compound; space group; case; method; remark; valence band maximum below the vacuum level [eV]; measured
WMoSe4 (tungsten molybdenum selenide); C2/m; two-dimensional crystal, layer count 1; optB88-vdW; -; 5.3; -
Sc2GaN3; P-3m1; (10-10) surface, 5.5 Å film; PBE; -; 5.3; -
Al1 As1 Ga1 Sb1; P3m1; (11-20) surface, 6.3 Å thick layer; HSE06; -; 5.5; -
silver(I) selenide; Cmcm; (010) surface, 15.5 Å thick layer; PBE; -; 5.1; -
Hf3ZrS8 (hafnium zirconium sulfide); C2/m; two-dimensional crystal, layer count 1; vdW-DF-cx; -; 6.3; -
CsRbF2; R-3m; (11-20) surface, 8.4 Å film; PBE+D3; -; 5.2; -
Mo4 S3 Se4 Te1; -; two-dimensional crystal; PBEsol; doubtful; 5.2; -
aluminum trichloride; C2/m; two-dimensional crystal, layer count 1; rSCAN; -; 8.3; -
Ge1 Se1 Sn2 Te2; P3m1; (11-20) surface, 8.7 Å thick layer; HSE06; -; 5.0; -
Ga2AlP3; P3m1; (11-20) surface, 7.7 Å film; LDA; -; 5.6; -
2H-silicon carbide; -; (10-10) surface, 13.4 Å thick hydrogen-passivated film; HSE06@PBE; -; 5.5; -
GaAl2As2P; P3m1; (11-20) surface, 5.9 Å film; PBEsol; -; 5.4; -
LiSbSe2; P21/m; (010) surface, 11.5 Å film; rev-vdW-DF2; -; 5.1; -
titania; Pnma; (001) surface, 18.0 Å thick layer; PBEsol; -; 6.6; TiO2 (P42/mnm): ionisation energy 7.57 eV (single crystal, (001) face, UPS work function plus XPS valence-band edge)
HfSe2; -; sheet; PBE; -; 5.6; -
gallium antimonide; -; (110) surface, 6.5 Å thick layer; HSE06; -; 4.9; ionisation energy 4.91 eV ((110) face)